First-principles data

With Stillinger-Weber (force field), we obtain for ZnHgSeTe in R3m, #160 (-3% [0001] uniaxial strain) (remark: without LO-TO splitting) a top optical phonon of 293 cm-1. Calculations on half-Heusler PtHoSb with PET-OMat-S (machine-learned potential) (remark: without LO-TO splitting) yield a top optical phonon of 143 cm-1. Measurements on unstrained Ge (4-layer polytype, P63/mmc) find a highest zone-centre phonon of 299 cm⁻¹ (powder, Raman). Calculations on hexagonal-diamond Ge in P63/mmc (+3.6% biaxial strain in the (10-10) plane) with Tersoff (force field) (remark: without LO-TO splitting) yield a top optical phonon of 319 cm-1. With MACE-MPA-0 (machine-learned potential), we obtain for hcp Al (remark: without LO-TO splitting) a top optical phonon of 234 cm-1. With PBE+D3, we obtain for Cd<sub>2</sub>PbTe<sub>3</sub> in P3m1, #156 (remark: without LO-TO splitting) a top optical phonon of 154 cm-1. As measured, Te (P3121) has a highest zone-centre phonon of 141 cm⁻¹ (Raman at room temperature). With PET-OMAD-S (machine-learned potential), we obtain for t-Te (remark: without LO-TO splitting) a top optical phonon of 130 cm-1. With SevenNet-0 (machine-learned potential), we obtain for TiTaAl2 in Pmmm (remark: without LO-TO splitting) a top optical phonon of 299 cm-1. Calculations on ordered InP<sub>0.2</sub>As<sub>0.8</sub> in I-4, #82 ((001) in-plane biaxial strain of +2%) with GFN1-xTB (tight binding) (remark: without LO-TO splitting) yield a top optical phonon of 321 cm-1. With GGA-PBEsol, we obtain for MgNaHBr<sub>2</sub> in P2/m, #10 (remark: without LO-TO splitting) a top optical phonon of 1517 cm-1. With PET-OMat-S (machine-learned potential), we obtain for Ru<sub>3</sub>PdGe<sub>4</sub> in Pm, #6 (remark: without LO-TO splitting) a top optical phonon of 265 cm-1. With GGA-PBEsol, we obtain for MgSiNSb in P3m1, #156 (remark: without LO-TO splitting) a top optical phonon of 861 cm-1. With SevenNet-l3i5+D3(BJ) (machine-learned potential), we obtain for Zn<sub>2</sub>HgCdS<sub>4</sub> in P3m1, #156 (+2% (10-10) biaxial strain, out-of-plane dimension fixed) (remark: without LO-TO splitting) a top optical phonon of 307 cm-1. Calculations on Al<sub>2</sub>BiLaO<sub>6</sub> in I-42m, #121 with GGA-PBEsol (remark: without LO-TO splitting) yield a top optical phonon of 741 cm-1. When SnS2 (P-3m1) is measured, the highest zone-centre phonon is 339 cm⁻¹ (single crystal, room-temperature far-infrared reflectivity). Calculations on SnS<sub>2</sub> in P4<sub>2</sub>/nmc, #137 with r²SCAN+D3(BJ) (remark: without LO-TO splitting) yield a top optical phonon of 396 cm-1. With PET-OMAD-S (machine-learned potential), we obtain for AlB2-type MgB<sub>2</sub> in P6/mmm, #191 (remark: without LO-TO splitting) a top optical phonon of 748 cm-1. Experiment gives InSb (zincblende, F-43m) a highest zone-centre phonon of 179.6 cm⁻¹ (300 K, polarized micro-Raman). With r2SCAN meta-GGA, we obtain for wurtzite InSb (remark: without LO-TO splitting) a top optical phonon of 176 cm-1. Calculations on vacancy-ordered double perovskite Rb2SnBr6 in Fm-3m (+3% biaxial strain in the (110) plane) with GGA-PBEsol (remark: without LO-TO splitting) yield a top optical phonon of 211 cm-1. With SevenNet-l3i5 (machine-learned potential), we obtain for BiVSi2S2 in P4mm (remark: without LO-TO splitting) a top optical phonon of 326 cm-1. As measured, AlN (F-43m) has a highest zone-centre phonon of 646 cm⁻¹ (film, infrared spectroscopic ellipsometry). Calculations on AlN in Fm-3m, #225 with MEAM (force field) (remark: without LO-TO splitting) yield a top optical phonon of 448 cm-1. With EAM (force field), we obtain for W<sub>2</sub>Ta in Fmmm, #69 ((001) in-plane biaxial strain of -1.2%) (remark: without LO-TO splitting) a top optical phonon of 200 cm-1. With GGA-PBEsol, we obtain for PdCd3 in Pm-3m (remark: without LO-TO splitting) a top optical phonon of 159 cm-1. Calculations on ScInAl2O6 in R3 with MACE-MPA-0 (machine-learned potential) (remark: without LO-TO splitting) yield a top optical phonon of 668 cm-1. With PET-MAD-S 1.6 (machine-learned potential), we obtain for Be<sub>2</sub>MgH<sub>6</sub> in C222, #21 (remark: without LO-TO splitting) a top optical phonon of 2217 cm-1. Calculations on Ga<sub>2</sub>InScO<sub>6</sub> in Cm, #8 with MACE-MPA-0 (machine-learned potential) (remark: without LO-TO splitting) yield a top optical phonon of 680 cm-1. With DFT-LDA, we obtain for CuPt-ordered Ga2AsSb in R3m (remark: without LO-TO splitting) a top optical phonon of 258 cm-1. Calculations on orthorhombic CrLuO<sub>3</sub> with PET-OMat-S+D3(BJ) (machine-learned potential) (remark: not the ground state; without LO-TO splitting) yield a top optical phonon of 672 cm-1. Calculations on In<sub>3</sub>BN<sub>4</sub> in P3m1, #156 with PET-OMat-S (machine-learned potential) (remark: without LO-TO splitting) yield a top optical phonon of 1143 cm-1. Calculations on a nanosheet of WS<sub>2</sub> (uniaxially strained in-plane by +1%, normal to a shortest lattice vector) with GFN1-xTB (tight binding) (remark: without LO-TO splitting) yield a top optical phonon of 447 cm-1. Calculations on LaI<sub>2</sub> in I4/mmm, #139 with PBE+D3(BJ) (remark: without LO-TO splitting) yield a top optical phonon of 125 cm-1. When unstrained TiSrO3 (cubic perovskite, Pm-3m) is measured, the highest zone-centre phonon is 546 cm⁻¹ (earlier experimental reports). With GGA-PBEsol, we obtain for TiSrO<sub>3</sub> in P4mm, #99 ((001) in-plane biaxial strain of +1.6%) (remark: without LO-TO splitting) a top optical phonon of 535 cm-1. Calculations on NbSi2 in I4/mmm (on the lattice of WSi2) with GGA-PBEsol (remark: without LO-TO splitting) yield a top optical phonon of 397 cm-1. With MACE-MPA-0+D3(BJ) (machine-learned potential), we obtain for Ba2TiPbO6 in Fm-3m (remark: without LO-TO splitting) a top optical phonon of 713 cm-1.